Computed values

1. SnSe2 in I-42d: DD-RSH-CAM theoretical smallest valence-to-conduction band gap at the same k-point 2.734 eV [measured: SnSe2 (CdI2 type, P-3m1): smallest direct gap 1.62 eV (single crystal, 300 K, forbidden direct transitions, optical absorption edge)]
2. titanium silicide Ti<sub>3</sub>Si<sub>4</sub> in I4/mmm, constrained to the W<sub>3</sub>Si<sub>4</sub> lattice: HSE06 theoretical energy gap 0.00 eV
3. GeSi<sub>2</sub> in I4<sub>1</sub>/amd: PBEsol mean atomic volume 20.8 Å3/atom
4. Z phase (CrNTa): HSE06 electronic DOS in a window of about ±0.2 eV centered on the Fermi energy 0.269 states/eV per atom
5. Ge<sub>3</sub>Si<sub>2</sub>Sn in Cm, under biaxial strain of -2% in the (001) plane: PET-OMAD-S (machine-learned potential) lowest optical phonon frequency at Γ (imaginary shown as negative) 59.72 cm-1
6. Ca2Rh3 in Immm: r2SCAN mean atomic volume 20.3 Å3/atom
7. Ge<sub>3</sub>S<sub>5</sub>Te in P31m: mTASK theoretical energy gap 0.87 eV
8. Al<sub>7</sub>As<sub>3</sub>P<sub>4</sub> in R3: BEEF-vdW ΔH<sub>f</sub> -0.58 eV atom⁻¹
9. KNO<sub>2</sub> in Amm2: PBEsol theoretical smallest valence-to-conduction band gap at the same k-point 2.203 eV
10. ε-FeSi, under biaxial strain of +1% in the (001) plane: HSE06 mean atomic volume 10.7 Å3/atom
11. CSe2 in Cmce, at 3 GPa: HSE06+D3 (remark: doubtful: two programs disagree under rVV10) lattice parameter a 6.032 Å, lattice parameter b 5.393 Å
12. Al<sub>7</sub>As<sub>2</sub>Sb<sub>5</sub> in R3m: r2SCAN m<sub>e</sub>* 0.14 m_0
13. calcium copper oxide Ca<sub>2</sub>CuO<sub>3</sub> in Immm: r2SCAN mean atomic volume 12.4 Å3/atom [measured: volume 12.56 Å³/atom (diffraction)]
14. Rh-Sn-Pb compound Rh<sub>10</sub>SnPb in C2/m: mBEEF electronic DOS in a window of about ±0.4 eV centered on the Fermi energy 1.091 states/eV per atom
15. magnesium mercury zinc selenide MgHgZn<sub>2</sub>Se<sub>4</sub> in P-4m2: PET-OMAD-S+D3(BJ) (machine-learned potential) (remark: without LO-TO splitting) highest-frequency Γ mode without LO–TO splitting 326 cm-1
16. BaBr<sub>5</sub>SbSr<sub>3</sub> in Imm2: r2SCAN static ε<sub>r</sub> 8.4
17. Mn-Co compound Mn<sub>2</sub>Co in P-3m1: SevenNet-l3i5 (machine-learned potential) (remark: doubtful) mean atomic volume 11.1 Å3/atom
18. CsKLi<sub>2</sub>Se<sub>4</sub>Zr in P2: PBEsol (remark: doubtful) m<sub>e</sub>* 1.19 m_0
19. HfZrTiS6 in Cm, +2.4% uniaxial strain along [010]: r2SCAN+rVV10 theoretical smallest valence-to-conduction band gap at the same k-point 0.744 eV
20. barium molybdenum oxide Ba<sub>3</sub>MoO<sub>6</sub> in C2/m: HSE06 theoretical smallest valence-to-conduction band gap at the same k-point 3.786 eV
21. CCdN<sub>2</sub> in R-3m, uniaxial [11-20] strain of +0.75%: r2SCAN (remark: without LO-TO splitting) highest-frequency Γ mode without LO–TO splitting 2039 cm-1
22. Al<sub>4</sub>AsPSb<sub>2</sub> in P3m1: r2SCAN+D3(BJ)-ATM m<sub>e</sub>* 0.24 m_0
23. CrO<sub>2</sub>Sb<sub>2</sub>Te<sub>3</sub> in I4/mmm, constrained to the Sb<sub>2</sub>CrO<sub>2</sub>Se<sub>3</sub> lattice: HISS net spin moment 0.40 μB per atom
24. L12 Rh<sub>3</sub>Ta, applied [110]–[001] shear of +2.25%: rSCAN electronic DOS in a window of about ±0.2 eV centered on the Fermi energy 0.511 states/eV per atom, mean Fermi velocity ⟨v<sub>F</sub>⟩ 5.464 10⁵ m/s, E(ε) − E(0) 4.666 meV/atom, shearing stress (τ) 4.473 GPa
25. strontium aluminum tantalum oxide Sr<sub>2</sub>AlTaO<sub>6</sub> in I4/m, constrained to the Sr<sub>2</sub>AlBiO<sub>6</sub> lattice: PBEsol (remark: without LO-TO splitting) highest-frequency Γ mode without LO–TO splitting 789 cm-1
26. Al<sub>2</sub>BGaN<sub>4</sub> in I-42m, 3 GPa: r2SCAN lattice parameter a 4.228 Å, c lattice constant 8.270 Å, calculated density 4.280 g/cc, mean NN distance 1.719 Å, minimum first-shell coordination distance d<sub>min</sub> of B 1.611 Å, longest B bond length in the first coordination shell 1.611 Å
27. At<sub>4</sub>Ba<sub>4</sub>Cl<sub>3</sub>F in I-42m: rVV10 mean atomic volume 35.6 Å3/atom
28. Pt6 V1 W1 in P$\bar{6}$m2: mBEEF electronic DOS in a window of about ±0.2 eV centered on the Fermi energy 0.583 states/eV per atom
29. BaO in P63/m: evGW0@PBEsol theoretical energy gap 2.86 eV [measured: BaO (rocksalt, Fm-3m): band gap 4.0 eV]
30. ordered W<sub>0.25</sub>Mo<sub>0.75</sub>S<sub>2</sub> in P-6m2, applied [1-100]–[0001] shear of +1.12%: HISS theoretical smallest valence-to-conduction band gap at the same k-point 1.931 eV
31. ZrTi2VGe2 in P4mm: PET-OMat-S (machine-learned potential) ΔH<sub>f</sub> -0.49 eV atom⁻¹
32. Al<sub>2</sub>P<sub>4</sub>SiZn in I-42m, constrained to the ZnGa<sub>2</sub>SiP<sub>4</sub> lattice: B3LYP+SOC theoretical smallest valence-to-conduction band gap at the same k-point 2.869 eV